ordered GaTe0.5Se0.5 in P3m1, No. 156, at 2 GPa | r²SCAN+D3(BJ) | calculated energy band gap: 0.7 eV; vs lab value: GaTe0.5Se0.5 (alloy, monoclinic, C2/m): band gap 1.8 eV (nanostructure, photoluminescence)
LaNi2SiSn in I4mm, No. 107 | PBE | ΔE_f: -0.6 eV/atom